Computed values

With DFT-r2SCAN, we obtain for V substituting for Ga in Ga2Te5 [I4/m] (1 in 8) a theoretical maximum bandgap in the neighbourhood of the Fermi energy of 0.787 eV and a theoretical occupied-unoccupied gap of 0.787 eV. As measured, Ga2Te5 (I4/m) has a smallest direct gap of 1.36 eV (film, optical absorption corrected for scattering).
Calculations on the Sc2Mn2Ga2C (100) surface [C2/m, No. 12] (film 4.3 angstroms in thickness) with PBEsol+DMFT yield a largest persistent d-electron local moment in the paramagnet of 3.782 μB and a maximum short-time (τ = 0) d-shell moment of 3.889 μB.
With r²SCAN+SOC, we obtain for the (110) surface of LaYAgZn [P4mm] (10.2 Å film) a mean density of states in a window of roughly ±0.2 eV centred on EF of 0.911 states/eV per atom.
With r²SCAN+D3(BJ), we obtain for an atomically thin sheet of HfZr2S6 [P-31m, No. 162] (number of layers: 1) an electron affinity (EA) of 5.19 eV.
With DFT-r2SCAN, we obtain for substitutional Ga on the W site in monoclinic nickel tungstate (site fraction 1/4) (remark: not the ground state) a cell length a of 4.472 Å, a unit cell dimension b of 5.544 Å, a c-axis length of 4.890 Å, a doped-site bond distance d_avg, averaged over the 6 nearest neighbours of 2.032 Å and a ΔV/V (per-atom volumes) of -4.704 %.
Calculations on the YZrCo2 (110) surface [P4/mmm, No. 123] (film 6.8 angstroms in thickness) with HSE12s (remark: doubtful) yield a magnetization M of 0.43 μ_B/atom.
With r²SCAN+SOC, we obtain for substitutional Te on the S site (site 1 of 2) in Sc8As3SeS4 [R-3m, No. 166] (site fraction 1/8) a mean density of states in a window of roughly ±0.4 eV centred on EF of 0.442 states/eV per atom.
With DFT-PBEsol, we obtain for a neutral C antisite on the S site (site 2 of 2) in Y8CSe3S4 [R-3m, No. 166] (32-atom simulation cell, with respect to the elemental phases) a formation energy E_f of 2.82 eV.